First-principles data

| Formula | Symmetry | System | Functional | Remark | Result | expt. |
|---|---|---|---|---|---|---|
| cubic BAs | F-43m | - | r2SCAN+rVV10 | - | density 5.23 g/cm³; energy above competing phases 7 meV/atom; cohesive energy 4.80 eV/atom | density 5.22 g/cm³ (zincblende, 300 K) |
| Y₂Mn₃Ga | No. 166 | (022̄1) surface | DFT (r2SCAN) | - | surface energy 1.40 J/m² | - |
| CoNiPd₂ | No. 225 | - | PBEsol+DMFT at 600 K with a fixed double counting | - | magnetic ions' share of the states at the poorer edge of the gap by DMFT, taken as 0 if there is no gap or a wide band sets it 0.00 %; mean lasting moment of the Co atoms by DMFT 1.93 μB | - |
| LaAu₃S₃ | No. 13 | - | r2SCAN+rVV10 | - | energy of formation -0.89 eV per atom | - |
| TaIrSi | No. 62 | - | DFT (r2SCAN) | - | energy of formation -0.88 eV per atom | - |
| Al₂NbO₅ | No. 14 | - | r2SCAN+rVV10 | - | density 4.90 g/cm³; energy above competing phases 37 meV/atom; cohesive energy 6.70 eV/atom | - |
| SnWO3 | Cmcm | - | r2SCAN+rVV10 | - | volume 16.2 Å³ per atom | - |
| LiLaTc2O6 | R3 | - | hybrid DFT (HSE06) | - | energy of formation -2.17 eV per atom | - |
| Ni₂TeS₂ | No. 2 | - | r2SCAN+rVV10 | the magnetic order is undecided | net moment 0.06 μB per atom | - |
| Al2MoO6 | P1 | - | DFT (r2SCAN) | - | net moment 0.00 μB per atom | - |
| Fe₂AgGe | No. 147 | - | DFT (r2SCAN) | the magnetic order is undecided | net moment 1.23 μB per atom | - |
| FeCr3TiTe6 | R3 | (01-12) surface | DFT (r2SCAN) | - | surface energy 0.46 J/m² | - |
| wurtzite AlN | - | - | DFT (r2SCAN) | - | bulk modulus 210 GPa | bulk modulus 200 GPa (polycrystal, ultrasonic) |
| Nb₂MnCoSi₂ | No. 26 | - | DFT (r2SCAN) | - | gain of a non-collinear order over the lowest collinear one 0.0 meV per magnetic atom; gain of a non-collinear order with the crystal held 0.0 meV per magnetic atom; gain of a non-coplanar order over the lowest flat or collinear one 0.0 meV per magnetic atom; gain of the lowest order found, collinear or not, over the try's own 0.0 meV per magnetic atom; net moment per magnetic atom with spins free to turn 0.00 μB; magnetisation with spins free to turn 0.00 T | - |
| Zn₉Be₂Mn₂As₂Te₁₀ | No. 115 | - | r2SCAN+rVV10 | - | volume 25.5 Å³ per atom | - |
| La₄AsO₂ | No. 63 | - | r2SCAN+rVV10 | - | volume 22.2 Å³ per atom | - |